Simulation summary

- Sr2NiIrO6 in Fm-3m: r2SCAN largest atomic moment 1.75 μB, magnetisation 0.48 T, lead of parallel spins over the best other order 26 meV per magnetic atom
- hexagonal Li4CoNiN2 in P6/mmm: r2SCAN largest atomic moment 1.19 μB, magnetisation 0.00 T, size of the spin polarisation at Fermi level 0.0 %
- MnMoSCl3 in Pm: r2SCAN+U largest atomic moment 4.48 μB, magnetisation 0.00 T
- tetragonal KNiO2 in I-42d: r2SCAN largest atomic moment 1.66 μB, magnetisation 0.00 T, lead of parallel spins over the best other order -187 meV per magnetic atom
- cubic U3SnO in Pm-3m: PBE largest atomic moment 1.26 μB, magnetisation 0.61 T, size of the spin polarisation at Fermi level 57 %, lead of parallel spins over the best other order 12 meV per magnetic atom
- monoclinic Nd2MnMoO6 in P2_1/c: r2SCAN+U (remark: 4f moments left out) largest atomic moment 4.16 μB, magnetisation 0.00 T, lead of parallel spins over the best other order -19 meV per magnetic atom
- rhombohedral Fe3Co3RhAs in R-3m: r2SCAN largest atomic moment 3.20 μB, magnetisation 1.86 T, size of the spin polarisation at Fermi level 49 %, lead of parallel spins over the best other order 237 meV per magnetic atom
- triclinic Mn2Fe3Ti3O12 in P1: r2SCAN+U largest atomic moment 4.13 μB, magnetisation 0.77 T, lead of parallel spins over the best other order -71.2 meV per magnetic atom
- orthorhombic LaGd2O3Cl3 in Pmmn: PBE largest atomic moment 6.79 μB, magnetisation 0.00 T, lead of parallel spins over the best other order -4 meV per magnetic atom
- Li4CoFeO6 in Cm: r2SCAN largest atomic moment 2.84 μB, magnetisation 0.00 T, lead of parallel spins over the best other order -286 meV per magnetic atom
- tetragonal LiV4O4F in I4/mmm: r2SCAN largest atomic moment 2.12 μB, magnetisation 0.00 T, lead of parallel spins over the best other order -373 meV per magnetic atom
- rhombohedral CePt5Sb in R-3: PBE largest atomic moment 0.44 μB, magnetisation 0.00 T, size of the spin polarisation at Fermi level 0.0 %, lead of parallel spins over the best other order -3 meV per magnetic atom
- orthorhombic FeO(OH) in Pca2_1: r2SCAN largest atomic moment 3.73 μB, magnetisation 0.00 T, lead of parallel spins over the best other order -308 meV per magnetic atom; vs observed: FeO(OH) (goethite, Pnma): ordered moment 3.8 μB (for Fe); FeO(OH) (α, goethite, Pnma): saturation magnetisation 0.0025 T (298 K, approximate, weak ferromagnetism of antiferromagnet)
- orthorhombic AgFeOF2 in Ima2: r2SCAN+U largest atomic moment 3.83 μB, magnetisation 0.00 T, lead of parallel spins over the best other order -237 meV per magnetic atom
- LaGdRhTe3 in Cmcm: r2SCAN largest atomic moment 7.03 μB, magnetisation 0.00 T, size of the spin polarisation at Fermi level 0.0 %, lead of parallel spins over the best other order -2 meV per magnetic atom
- rhombohedral CuCrSe2 in R3m: r2SCAN largest atomic moment 3.01 μB, magnetisation 0.47 T, lead of parallel spins over the best other order 8 meV per magnetic atom
- rhombohedral CoFe2RuO6 in R3: r2SCAN+U (remark: the magnetic order is undecided) largest atomic moment 3.87 μB, magnetisation 0.11 T
- triclinic CoVO3 in P-1: r2SCAN+U largest atomic moment 2.53 μB, magnetisation 0.00 T, lead of parallel spins over the best other order -24 meV per magnetic atom
- Cu2SiO4 in I-42m: r2SCAN largest atomic moment 0.68 μB, magnetisation 0.00 T, lead of parallel spins over the best other order -16 meV per magnetic atom
- FeO in Ama2: r2SCAN+U largest atomic moment 3.31 μB, magnetisation 0.00 T, lead of parallel spins over the best other order -71.1 meV per magnetic atom; vs observed: FeO (Fm-3m): ordered moment 4.03 μB (for Fe, for the composition Fe₀.₉₉O, at 8 K, by neutron diffraction, on a powder)
- tetragonal ScMn2Ga3 in P4/mmm: r2SCAN largest atomic moment 3.55 μB, magnetisation 0.00 T, size of the spin polarisation at Fermi level 0.0 %, lead of parallel spins over the best other order -59 meV per magnetic atom
- L12-ordered CoPt3: r2SCAN largest atomic moment 2.30 μB, magnetisation 0.62 T, size of the spin polarisation at Fermi level 8 %, lead of parallel spins over the best other order 50 meV per magnetic atom; vs observed: ordered moment 1.64 μB (L1_2 ordered, for Co, bulk, chemically ordered, polarized neutron scattering), saturation magnetisation 0.377 T
- Ba2CuHgO4 in P4/mmm: r2SCAN+rVV10 largest atomic moment 0.48 μB, magnetisation 0.00 T, lead of parallel spins over the best other order -50 meV per magnetic atom
- orthorhombic ScMoFeB2 in Cmmm: r2SCAN (remark: the magnetic order is undecided) largest atomic moment 1.98 μB, magnetisation 0.34 T, size of the spin polarisation at Fermi level 18 %, lead of parallel spins over the best other order 0.9 meV per magnetic atom